* cesium gallium chloride (Cs2GaCl5) in I4mm: PBEsol theoretical band-gap energy 3.51 eV
* CsRbMg2Sb2 in P4mm: HSE06 theoretical band-gap energy 1.49 eV
* molybdenum chromium boride (MoCrB2) in Amm2: HSE06 theoretical band-gap energy 0.00 eV
* PdCuSbO in P4/nmm, constrained to the PdCuAsO lattice: WC theoretical band-gap energy 0.00 eV
* Al3GaP2As2 in Amm2, uniaxially strained by -0.8% along [100]: r2SCAN+D3(BJ) theoretical band-gap energy 1.49 eV
* YS2 in C2/m: RS-DDH theoretical band-gap energy 3.02 eV
* indium chromium nitride (In2CrN3) in C2/m: HSE06 theoretical band-gap energy 1.84 eV
* magnesium beryllium zinc oxide (MgBeZn2O4) in I-42m: QSGW theoretical band-gap energy 5.72 eV
* magnesium aluminum selenide (MgAl2Se4) in I-4: evGW0@r2SCAN theoretical band-gap energy 4.45 eV
* Mg2Rh2P in P4/mbm: HSE06 theoretical band-gap energy 0.00 eV
* rhombohedral LaGaO3 in R-3c, -1% uniaxial strain along [0001]: DD-RSH-CAM theoretical band-gap energy 6.55 eV; vs experiment: unstrained LaGaO3 (Pnma): band gap 4.4 eV
* CsKLi2Sn2S4 in Cm: PBE0 theoretical band-gap energy 2.80 eV
* zinc-blende gallium antimonide in F-43m: r2SCAN theoretical band-gap energy 0.42 eV; vs experiment: band gap 0.7 eV (sphalerite)
* tin diselenide in R-3m, P = 1.5 GPa: LDA theoretical band-gap energy 0.00 eV; vs experiment: SnSe2 (phase not stated) at ambient pressure: band gap 1.0 eV (single crystal, indirect)
* cadmium zinc sulfide (CdZnS2) in R3m: PBEsol theoretical band-gap energy 1.25 eV
* Ti2MoAu intermetallic in P4/mmm: HSEsol theoretical band-gap energy 0.00 eV